DFT results

| Formula | Space group | Method | Result | experimental value |
|---|---|---|---|---|
| hexagonal-diamond Ge | P63/mmc, No. 194 | AM05 | volume 23 Å³ per atom | Ge (Fd-3m): volume = 22.64 Å³/atom (298 K, diffraction) |
| HfSi2C3 | Cmc21, No. 36 | PET-OMAD-S (machine-learned potential) | arithmetic mean of the Voigt and Reuss shear moduli 88.95 GPa; E_VRH 231.2 GPa; ν (Hill average) 0.300; polycrystalline longitudinal sound velocity 6.994 km s⁻¹; polycrystalline transverse sound velocity 3.741 km s⁻¹; θ_D from the mean sound velocity 546.6 K | - |